Zn2TeSe (Cm) / PBEsol / ΔHf -0.38 eV atom⁻¹
tetragonal AlBN₂ (P4̄m2, tetragonal), under uniaxial strain of -1.5% in the [100] direction / r2SCAN / strain energy 3.378 meV atom⁻¹ / longitudinal stress in uniaxial tension (+) or compression (−) -8.656 GPa
monoclinic Hf₂ZrTi₃Al₆ (C2/m, monoclinic) / PET-OMat-S (machine-learned potential) / speed of sound (shear waves, polycrystal) 3.195 km s⁻¹ / Debye temperature from elastic constants 406.5 K
ε-FeSi-type nickel monosilicide, under uniaxial strain of -1.2% in the [111] direction / r2SCAN / unit-cell edge length a 4.459 Å / ρ 6.500 g/cm3 / mean nearest-neighbour distance 2.332 Å / shortest center-to-vertex distance in the Si coordination polyhedron 2.317 Å / d_max from Si to its first coordination shell 2.422 Å / average Poisson strain 0.414 % [experimental value: unstrained NiSi (orthorhombic, Pnma): density = 5.97 g/cm³ (calculated from X-ray lattice constants)]
tetragonal AlZr₂Ti (P4/mmm, tetragonal) / EAM (force field) / elastic stiffness constant C44 39.10 GPa / Poisson's ratio νH in the Hill approximation 0.382 / longitudinal sound velocity vl (polycrystalline) 4.764 km s⁻¹ / speed of sound (shear waves, polycrystal) 2.081 km s⁻¹ / Debye temperature from elastic constants 254.8 K
Ba2BiTaO6 (C2/m), +2% uniaxial strain along [001], other dimensions held / GLLB-SC / theoretical smallest direct gap 4.312 eV [experimental value: Ba2BiTaO6 (R-3): band gap = 3.2 eV (film, 40 nm, optical absorption)]
monoclinic ordered CdGeAs₀.₅P₁.₅ (C2, monoclinic), under uniaxial strain of +1% in the [100] direction / vdW-DF-cx / volume per atom 23.5 A^3/atom
Sc2SbSe (R3m) / PBEsol / bulk modulus B0 76 GPa
W3Te4 (P63/m), -3% uniaxial strain along [1-100] / PBEsol / DOS within ~0.4 eV of EF 0.565 states/eV per atom / strain energy 6.794 meV atom⁻¹ / longitudinal stress in uniaxial tension (+) or compression (−) -3.195 GPa
monoclinic zinc tungstate, uniaxial ε_[010] = +2%, ε⊥ = 0 / MACE-MPA-0+D3(BJ) (machine-learned potential) (remark: without LO-TO splitting) / highest optical phonon frequency at Γ 845 cm^-1 [experimental value: unstrained ZnWO4 (wolframite, P2/c): highest zone-centre phonon = 906.9 cm⁻¹ (298 K, highest Raman-active mode, Ag; infrared modes not listed, Raman spectroscopy)]
monoclinic Al₄N₃P (Pm, monoclinic), under biaxial strain of +1.5% in the (001) plane / TASK / theoretical smallest direct gap 1.825 eV
tetragonal ordered Mg₀.₅Zn₀.₅Se₀.₂₅Te₀.₇₅ (P4̄m2, tetragonal), +0.75% shear, axes [100] and [001] / LDA / theoretical smallest direct gap 1.827 eV
Au5InF8 (I-4), on the lattice of Ag5InF8 / r2SCAN / theoretical band gap 0.00 eV
Pb2Ge3C (Cm), at 4 GPa / MACE-MPA-0 (machine-learned potential) (remark: without LO-TO splitting) / highest optical phonon frequency at Γ 558 cm^-1
half-Heusler HfIrSb (F-43m) / PBEsol / elastic stiffness constant C44 81.30 GPa / Poisson's ratio νH in the Hill approximation 0.306 / longitudinal sound velocity vl (polycrystalline) 4.536 km s⁻¹ / speed of sound (shear waves, polycrystal) 2.400 km s⁻¹ / Debye temperature from elastic constants 291.9 K
monoclinic ordered Sc₀.₅Al₀.₅N (C2/m, monoclinic) / r2SCAN / volume per atom 11.6 A^3/atom
rhombohedral NaLi₂AlF₆ (R3̄, rhombohedral) / MS-B86bl / ΔHf -3.06 eV atom⁻¹
Ba3SrAu2O4I2 (Cm) / DD-r2SCANH+SOC / theoretical smallest direct gap 4.267 eV
tetragonal SrAu₂GaSn (I4̄m2, tetragonal) / PBEsol / ΔHf -0.56 eV atom⁻¹
Ga2AlSbTe3 (Cm) / HSE06 / theoretical smallest direct gap 0.813 eV / hole effective mass (harmonic mean over directions) 0.572 m0
monoclinic MgPb₅SSe₅ (P2/m, monoclinic), under biaxial strain of +1.5% in the (001) plane / HSE06 / unit-cell edge length a 7.523 Å / unit-cell parameter b 4.324 Å / cell parameter along the c axis 10.29 Å / ρ 7.378 g/cm3 / mean nearest-neighbour distance 2.930 Å / shortest center-to-vertex distance in the S coordination polyhedron 2.942 Å
Co2SbAsS2 (P21), +3% uniaxial strain along [001] / LDA / volume per atom 15.0 A^3/atom
hexagonal Ti₃Ir₂Si₃ (P6̄2m, hexagonal) / LDA+SOC / theoretical band gap 0.00 eV
2H-chromium disulfide, +5.4% shear, axes [112̄0] and [0001] / LDA / wavenumber of the lowest-lying optical phonon at the Brillouin zone centre (negative if imaginary) 14.25 cm^-1
orthorhombic HfMo₃CN₃ (Amm2, orthorhombic) / r2SCAN+SOC (remark: doubtful: it includes the strain energy of another functional's geometry) / ΔHf -0.58 eV atom⁻¹
3R-silver gallium oxide / PET-MAD-S 1.6 (machine-learned potential) / isotropic average of the lattice thermal conductivity tensor at 300 K 22.15 W/(m K) / phonon thermal conductivity perpendicular to the c-axis at 300 K 19.89 W/(m K) / c-axis lattice thermal conductivity at 300 K 26.65 W/(m K) / directionally averaged lattice thermal conductivity at 300 K without isotope scattering 22.42 W/(m K)
tetragonal AgCoB (P4/nmm, tetragonal) / PBEsol / wavenumber of the lowest-lying optical phonon at the Brillouin zone centre (negative if imaginary) 92.45 cm^-1
monoclinic molybdenum diarsenide (MoAs₂) (C2/m, monoclinic), under an applied pressure of 20 GPa / r2SCAN (remark: without LO-TO splitting) / highest optical phonon frequency at Γ 367 cm^-1
monoclinic TaNb₂N₃ (Cm, monoclinic) / PBEsol+DMFT / max. long-lived d moment (PM state) 0.000 μ_B / maximum equal-time d-shell moment 1.568 μ_B / mass enhancement m*/m 1.058
Cu2Te2S (C2/m) / HSE06 / theoretical band gap 0.00 eV
tetragonal AlB₄N₅ (I4̄m2, tetragonal), under uniaxial strain of +1% in the [110] direction / LAK / theoretical band gap 4.29 eV
gamma''-NbNi₃ / vdW-DF-cx (remark: without LO-TO splitting) / highest optical phonon frequency at Γ 262 cm^-1